DFT results

ZnGeAs2 in P-4m2, electrons as charge carriers
functional: r²SCAN + spin-orbit coupling
remark: The undoped crystal's own electrons and holes change the coefficient by 10 μV/K or more up to 10¹⁹ per cm³ at 300 K, up to 10²⁰ at 600 K and up to 10²⁰ at 900 K, and the second set's often at heavier doping and lower temperature too. Those values hang on the overlap, and on giving electrons and holes the same relaxation time. r2SCAN can close a real gap
thermopower at 900 K for a doping level of 1e+18 cm⁻³: -13 μV/K
thermopower at 900 K for a doping level of 1e+19 cm⁻³: -19 μV/K
thermopower at 900 K for a doping level of 1e+20 cm⁻³: -67 μV/K

SiO2 in P21/c
functional: r²SCAN
static relative permittivity: 4
measured: SiO2 (phase not stated): static permittivity = 3.9

In2GeTe4 in I-42m, holes
functional: r²SCAN + spin-orbit coupling
remark: The undoped crystal's own electrons and holes change the coefficient by 10 μV/K or more up to 10¹⁹ per cm³ at 300 K, up to 10²⁰ at 600 K and up to 10²⁰ at 900 K, and the second set's often at heavier doping and lower temperature too. Those values, of which some even have their sign reversed, hang on the gap, and on giving electrons and holes the same relaxation time. r2SCAN usually makes a gap too narrow. HSE06 gives these bands a gap of 0.29 eV
thermopower at 600 K for a doping level of 1e+18 cm⁻³: -34 μV/K
thermopower at 600 K for a doping level of 1e+19 cm⁻³: -8 μV/K
thermopower at 600 K for a doping level of 1e+20 cm⁻³: 153 μV/K
thermopower at 600 K for a doping level of 1e+21 cm⁻³: 70 μV/K

ZnMoN2 in P63/mmc
functional: r²SCAN
average volume per atom: 10 A^3/atom

Ag2HgSiSe3S in Cm, holes
functional: r²SCAN + spin-orbit coupling
remark: The undoped crystal's own electrons and holes change the coefficient by 10 μV/K or more up to 10¹⁸ per cm³ at 600 K and up to 10¹⁹ at 900 K, and the second set's often at heavier doping and lower temperature too. Those values, of which some even have their sign reversed, hang on the gap, and on giving electrons and holes the same relaxation time. r2SCAN usually makes a gap too narrow. HSE06 gives these bands a gap of 1.21 eV
thermopower at 600 K for a doping level of 1e+18 cm⁻³: 620 μV/K
thermopower at 600 K for a doping level of 1e+19 cm⁻³: 442 μV/K
thermopower at 600 K for a doping level of 1e+20 cm⁻³: 254 μV/K
thermopower at 600 K for a doping level of 1e+21 cm⁻³: 105 μV/K

LiFeP in P4/nmm
functional: r²SCAN
average volume per atom: 14 A^3/atom

AgNiAlF6 in P-31c
functional: r²SCAN+U
energy above the convex hull: 36 meV per atom
mass per unit volume: 4.35 g/cm³

Na8UO6 in R-3
functional: r²SCAN+rVV10
remark: without LO-TO splitting
top zone-centre optical mode: 602 1/cm

AgTeO3 in P21/m
functional: r²SCAN + spin-orbit coupling
thermopower S (undoped, best-conducting direction, 900 K): -627 μV/K
900 K undoped thermopower along the axis of second-highest σ: -711 μV/K
intrinsic thermopower along the third most conductive direction at 900 K: -954 μV/K

Ba2MgBiAs in Cmc21
functional: r²SCAN+rVV10
Ba rms displacement from equilibrium along a, ⟨u_a²⟩^(1/2), at 298 K: 0.105 Å
b-axis RMS displacement of Ba at 298 K: 0.120 Å
u_rms of Ba along c at 298 K: 0.115 Å
Mg rms displacement from equilibrium along a, ⟨u_a²⟩^(1/2), at 298 K: 0.108 Å
b-axis RMS displacement of Mg at 298 K: 0.118 Å
u_rms of Mg along c at 298 K: 0.122 Å

ullmannite-type NiSbSe
functional: r²SCAN
formation energy: -0.3 eV per atom

HfSi2O6 in C2/c
functional: r²SCAN
Hf rms displacement from equilibrium along a, ⟨u_a²⟩^(1/2), at 298 K: 0.062 Å
b-axis RMS displacement of Hf at 298 K: 0.061 Å
u_rms of Hf along c at 298 K: 0.066 Å
Si rms displacement from equilibrium along a, ⟨u_a²⟩^(1/2), at 298 K: 0.065 Å
b-axis RMS displacement of Si at 298 K: 0.075 Å
u_rms of Si along c at 298 K: 0.064 Å

La2(CN2)NCl in Cmmm
functional: r²SCAN
⟨ħω_LO⟩: 48 meV

B1 PuTe
functional: r²SCAN+rVV10
average volume per atom: 31 A^3/atom
measured: volume = 29.55 Å³/atom (diffraction)

Zr5Ni4Al in P4/m
functional: r²SCAN
root-mean-square displacement of Zr along one axis at 298 K: 0.082 Å
root-mean-square displacement of Ni along one axis at 298 K: 0.096 Å
root-mean-square displacement of Al along one axis at 298 K: 0.088 Å

BaLuFe4O7 in P21
functional: r²SCAN+U and HSE06
static relative permittivity: 16